DFT results

We ran PBE on PZT 50/50 (P4mm) (-1.2% (100) biaxial strain) (remark: doubtful) and found that its electron effective mass is 0.90 electron masses.
When a sheet of Cd3ZnBr8 is calculated with HSE06@PBE, the electron affinity is 3.10 eV.
We ran PET-MAD-S 1.6 (machine-learned potential) on scandium oxide (P-3m1) (+2.4% [11-20] uniaxial strain) and found that its energy relative to the unstrained cell is 0.607 meV/atom and its uniaxial stress, positive in tension is 0.950 GPa.
When TlNaNiF4 (I4mm) is calculated with PBEsol, the volume is 14.5 Å³ per atom.
When Hf2SiGeO8 (P2/m) is calculated with GW (G0W0@PBEsol), the theoretical smallest direct gap is 3.646 eV.
When Na2ZnSnO4 (C2221) (on the lattice of Na2ZnGeO4) is calculated with PBEsol, the theoretical band gap is 1.82 eV.
We ran PBEsol on Hg5S4Te (I-4m2) and found that its lattice constant a is 4.269 Å, its lattice constant c is 29.86 Å, its density is 7.684 g/cm³ and its mean distance to the nearest neighbour is 2.585 Å.
We ran SCAN on monoclinic tungsten diphosphide and found that its density of states within about 0.2 eV of the Fermi level is 0.232 states/eV per atom.
When Ru3Rh (Pmm2) is calculated with WC, the density of states within about 0.2 eV of the Fermi level is 0.900 states/eV per atom and the mean Fermi velocity is 5.050 10⁵ m/s.
We ran PBE on rubidium hexafluorobromate (R-3) (remark: doubtful: it includes the strain energy of another functional's geometry) and found that its formation energy is -1.58 eV per atom.
When CrTiCN (R3m) (ε_biax = +2% in the (0001) plane, all other strains zero) is calculated with WC (remark: not the ground state), the theoretical band gap is 0.00 eV.
When TiNb (R-3m) is calculated with PBE, the lattice constant a is 2.945 Å, the lattice constant c is 14.36 Å, the density is 6.499 g/cm³, the mean distance to the nearest neighbour is 2.936 Å, the shortest distance from Ti to its first shell of neighbours is 2.936 Å and the longest distance from Ti to its first shell of neighbours is 2.945 Å.
We ran PBE on KTiOTe (Pmm2) (+1% (010) biaxial strain) and found that its longest distance from Ti to its first shell of neighbours is 1.946 Å and its strain normal to the (010) plane is -0.985 %.
We ran PBE on LiNiGa4 (I4/mcm) and found that its lattice constant a is 6.015 Å and its lattice constant c is 10.36 Å.
When Bi7Sb (R3m) (+2% [0001] uniaxial strain) is calculated with MACE-MPA-0 (machine-learned potential), the volume is 36.7 Å³ per atom.
When YInBN3 (C2/m) is calculated with PBE, the density of states within about 0.4 eV of the Fermi level is 0.052 states/eV per atom.
We ran PBE on cubic tungsten trioxide (ε_biax = +1% in the (001) plane, all other strains zero) and found that its theoretical band gap is 0.57 eV. As measured, unstrained WO3 (P21/c) has a band gap of 2.75 eV.
When Mg7MnAs4 (P-42m) (at 1 gigapascals) is calculated with PBEsol, the magnetic moment is 0.24 μB per atom.
We ran revPBE on Ba2HfPbO6 (P4/mmm) and found that its theoretical smallest direct gap is 0.678 eV.
When Pt3Au5 (P4mm) is calculated with PBE, the volume is 17.0 Å³ per atom.
We ran PBE on Zr3Al (Pm-3n) (cell parameters taken from Nb3Al) (remark: doubtful) and found that its density of states within about 0.2 eV of the Fermi level is 0.970 states/eV per atom.
We ran PBEsol on WMoO6 (P4cc) and found that its volume is 13.5 Å³ per atom.
When Li2CdPb (Fm-3m) is calculated with r²SCAN, the volume is 19.6 Å³ per atom. As measured, it has a volume of 18.71 Å³/atom (diffraction).
When La2PdCoSi4 (Amm2) (at 8 gigapascals) is calculated with PBE, the density of states within about 0.2 eV of the Fermi level is 0.351 states/eV per atom.